Calculated properties

HSEsol run on alpha-niobium(IV) oxide finished: calculated energy band gap = 1.40 eV [experimental value: band gap = 0.88 eV]
r²SCAN+D3 run on Na2CdSnS4 (C2, monoclinic) finished: calculated energy band gap = 2.45 eV
r²SCAN0 run on KY(TeO3)2 (Pnma, orthorhombic), at the r2SCAN geometry finished: calculated energy band gap = 5.19 eV
PBE0 run on ceria (ceric oxide) (Fm-3m, cubic), at the r2SCAN geometry finished: calculated energy band gap = 4.29 eV [experimental value: band gap = 3.2 eV (fluorite, single crystal, UV-visible absorption)]
PBE0 run on CsCl-type caesium auride (Pm-3m, cubic), at the r2SCAN geometry finished: calculated energy band gap = 1.73 eV [experimental value: optical gap = 2.6 eV (optical absorption)]
B3LYP run on Na3VB6O13 (P2_12_12_1, orthorhombic) (remark: it relaxed far from the starting structure) finished: calculated energy band gap = 5.57 eV
r2SCAN run on 1T-titanium disulphide finished: calculated energy band gap = 0.22 eV [experimental value: band gap = 0.3 eV (give or take 0.1, an indirect gap, at an unstated temperature, by angle-resolved photoemission, on a nearly stoichiometric sample)]
G0W0@PBE run on hexagonal trisodium antimonide (P6_3/mmc, hexagonal), geometry from r2SCAN plus rVV10 nonlocal correlation finished: calculated energy band gap = 1.17 eV [experimental value: band gap = 1.1 eV (hexagonal, Na3As type, n-type)]
BEEF-vdW run on sodium nitrite (Imm2, orthorhombic) finished: calculated energy band gap = 2.58 eV [experimental value: optical gap = 3.14 eV (293.15 K, optical absorption edge)]
HSE06 run on tetragonal spinel LiZnNbO4 (P4322) finished: calculated energy band gap = 4.64 eV
HSE06 run on K2CuIn3Se6 (C2/c, monoclinic), geometry from r2SCAN plus rVV10 nonlocal correlation finished: calculated energy band gap = 1.83 eV
RPBE run on pyrite-type ruthenium(IV) sulfide finished: calculated energy band gap = 0.62 eV [experimental value: band gap = 1.4 eV (laurite, approximate value)]
HSE06 with spin-orbit coupling run on Li2ZnGe (F-43m, cubic), at the r2SCAN geometry finished: calculated energy band gap = 0.29 eV
HSE06, corrected for spin-orbit coupling run on Bi2MoO6 (P2_1/c, monoclinic) finished: calculated energy band gap = 3.86 eV [experimental value: Bi2MoO6 (orthorhombic Aurivillius, Pca21): optical gap = 2.7 eV (approximate)]
QSGW with the vertex run on caesium triborate (P2_12_12_1, orthorhombic), at the r2SCAN geometry finished: calculated energy band gap = 10.29 eV [experimental value: optical gap = 7.42 eV (absorption edge)]
an optimally tuned hybrid with spin-orbit coupling run on InAlP2 (I-42d, tetragonal), at the r2SCAN geometry finished: calculated energy band gap = 2.50 eV [experimental value: In0.5Al0.5P (zincblende random alloy, F-43m): smallest direct gap = 2.6 eV (film, low-temperature optical absorption)]
B3LYP run on rock-salt rubidium fluoride finished: calculated energy band gap = 7.66 eV [experimental value: band gap = 10.0 eV (cubic NaCl)]
HSE06 run on dysprosium ferrite orthoferrite (remark: 4f levels left out) finished: calculated energy band gap = 3.64 eV [experimental value: DyFeO3 (Pnma): band gap = 2.1 eV (nanostructure)]
r²SCANh run on CdI2-type cobaltous bromide, at the r2SCAN+U+rVV10 geometry finished: calculated energy band gap = 3.00 eV [experimental value: CoBr2 (P-3m1): band gap = 3.0 eV (film, 1 layer, scanning tunnelling spectroscopy)]
LAK run on RhSb3 (Im-3) finished: calculated energy band gap = 0.00 eV
PBE0 run on BaV2O5(SeO3) (Pnma) finished: calculated energy band gap = 4.07 eV [experimental value: band gap = 2.13 eV (powder, UV-vis diffuse reflectance)]
G0W0@PBE run on rock-salt rubidium iodide (Fm-3m, cubic), geometry from r2SCAN plus rVV10 nonlocal correlation finished: calculated energy band gap = 6.20 eV [experimental value: band gap = 6.1 eV (rocksalt)]
G0W0@r²SCAN with spin-orbit coupling run on rock-salt vanadium(II) oxide (Fm-3m, cubic), after r2SCAN+U structural relaxation finished: calculated energy band gap = 2.34 eV
PBE+U run on NiO (Fm-3m) finished: calculated energy band gap = 2.77 eV [experimental value: band gap = 4.0 eV (rocksalt (cubic))]